First-principles data

In experiments on unstrained WS2 (2H, P63/mmc), the band gap is 1.3 eV (indirect).
Task: estimate the evGW@r²SCAN result for tungsten disulfide in P6₃/mmc, no. 194 (cell parameters taken from WSe₂).
Answer: calculated VBM–CBM gap 1.2 eV

Q: What does r2SCAN give for ordered Hf₀.₅Zr₀.₅O₂ in Cmmm, no. 65 (remark: without LO-TO splitting)?
A: The highest-frequency Γ mode without LO–TO splitting is 796 1/cm.

Q: What does r2SCAN give for TiGeAs in P4/nmm?
A: The cell volume per atom is 17 A^3/atom.

Q: What does PBEsol give for the beryllium cadmium zinc selenide BeCd₂ZnSe₄ in R3m, no. 160?
A: The frequency of the lowest Γ-point optical mode (negative values denote imaginary frequencies) is 27.53 1/cm.

Q: What does HSE06 give for L21 AlCu₂Ti (-0.8% biaxial strain parallel to (001)) (remark: without LO-TO splitting)?
A: The highest-frequency Γ mode without LO–TO splitting is 297 1/cm.

Task: estimate the PBEsol result for LaMnO₆Sb in P312, no. 149 (remark: doubtful: two programs disagree under PBEsol).
Answer: harmonic mean of the directional hole effective masses 3.498 m_0

Q: What does r2SCAN give for the yttrium tungsten oxide Y₆WO₁₂ in R-3, no. 148 (+1.5% biaxial strain parallel to (11-20))?
A: The ε(0) is 24.

Q: What does MACE-MPA-0 (machine-learned potential) give for AsLaSSr in R3m, no. 160?
A: The elastic modulus C44 is 40.93 GPa, the ν_VRH is 0.239, the longitudinal sound velocity vl (polycrystalline) is 4.547 km s⁻¹, the shear sound speed (polycrystalline) is 2.664 km s⁻¹ and the elastic Debye temperature θD is 286.2 K.

Q: What does mBEEF give for Al₂In intermetallic in Pmmn, no. 59?
A: The DOS near EF (about ±0.2 eV) is 0.441 states/eV per atom.

Q: What does PBEsol give for AlGaNP in R3m, no. 160 (at a pressure of 4 GPa) (remark: without LO-TO splitting)?
A: The highest-frequency Γ mode without LO–TO splitting is 687 1/cm.

Q: What does PBEsol give for ZrGa₇ intermetallic in Fm-3m, no. 225?
A: The cell volume per atom is 17 A^3/atom.

Q: What does HSE06 give for the indium hafnium oxide In₂Hf₂O₇ in C2/m, no. 12?
A: The calculated Eg^dir is 4.286 eV.

Q: What does optPBE-vdW give for CoIrNi₂Cu₈ intermetallic in I4/mmm, no. 139?
A: The magnetic moment per atom is 0.2 μB/atom.

Q: What does PBEsol+DMFT give for C₂CuN₂Se₂ in P-1, no. 2 (cell parameters taken from CuC₂N₂S₂)?
A: The calculated VBM–CBM gap is 0.0 eV.

Q: What does r2SCAN give for Cd₄O₃Te in P-43m, no. 215?
A: The E_form is -0.9 eV/atom.

Task: estimate the PET-MAD-S 1.6 (machine-learned potential) result for Al₄As₃Ga₂N₃ in Cm, no. 8 (uniaxial strain ε = -0.8% along [100]).
Answer: strain energy 0.425 meV/atom and uniaxial normal stress (compression negative) -0.986 GPa

Q: What does r2SCAN give for Na3LiCl2I2 in C2?
A: The ω_max(Γ) of the simulation cell is 350.4 1/cm and the E_mix (ref. Li₂ClI and Na₂ClI, both I-42d) is -0.431 meV/atom.

Task: estimate the rVV10 result for NbSTe in P3m1, no. 156.
Answer: DOS near EF (about ±0.2 eV) 0.848 states/eV per atom

Task: estimate the r2SCAN result for ScBiS2 in C2/c (-1.6% uniaxial strain along [010]) (remark: doubtful).
Answer: strain energy 1.318 meV/atom

Q: What does PBEsol give for Mg₂O₆SbY in R3, no. 146?
A: The E_form is -2.6 eV/atom.

Q: What does r²SCAN+rVV10 give for the francium iridium fluoride FrIrF₆ in R-3, no. 148?
A: The E_form is -2.2 eV/atom.

Task: estimate the rVV10 result for TiPt2Se3Te3 in P3m1 (on the lattice of HfPt2Se3Te3) (remark: without LO-TO splitting).
Answer: highest-frequency Γ mode without LO–TO splitting 244 1/cm

Q: What does LDA give for Ge₂SbScSe₅ in P3m1, no. 156?
A: The DOS near EF (about ±0.2 eV) is 0.194 states/eV per atom.

Q: What does r2SCAN give for MgCdZnS3 in Imm2?
A: The harmonic mean of the directional hole effective masses is 0.545 m_0.

Q: What does PBEsol give for InGa2BN4 in Pm?
A: The E_form is -0.3 eV/atom.

Q: What does PBEsol give for the zirconium tantalum niobium silicide ZrTaNbSi₆ in P2, no. 3?
A: The ρ(300 K) is 16 μΩ cm.

Experimentally, NbN (P-6m2) at ambient pressure has a volume of 10.44 Å³/atom (diffraction).
Q: What does r²SCAN+rVV10 give for WC-type niobium nitride (at a pressure of 2.5 GPa)?
A: The cell volume per atom is 11 A^3/atom.

Q: What does PET-OMat-S (machine-learned potential) give for the lead cadmium selenide PbCdSe₂ in P-4m2, no. 115 (remark: without LO-TO splitting)?
A: The highest-frequency Γ mode without LO–TO splitting is 165 1/cm.

Q: What does r2SCAN give for the sodium molybdenum bromide Na₂MoBr₆ in R-3, no. 148 (-4.5% strain along [11-20], no Poisson relaxation)?
A: The DOS near EF (about ±0.2 eV) is 0.433 states/eV per atom, the spin polarisation in the vicinity of the Fermi level is 100 % and the largest local spin magnetic moment μ_spin is 1.693 μB.

Task: estimate the r²SCAN+rVV10 result for Al₃Cu₂HfNiY₂ in Amm2, no. 38.
Answer: E_form -0.5 eV/atom

Task: estimate the HSE06 result for NaPtPS4 in I4/mcm.
Answer: cell volume per atom 25 A^3/atom

Task: estimate the HSE06+D3(BJ) result for Bi₂OTe₂ in C2/m, no. 12.
Answer: frequency of the lowest Γ-point optical mode (negative values denote imaginary frequencies) 36.62 1/cm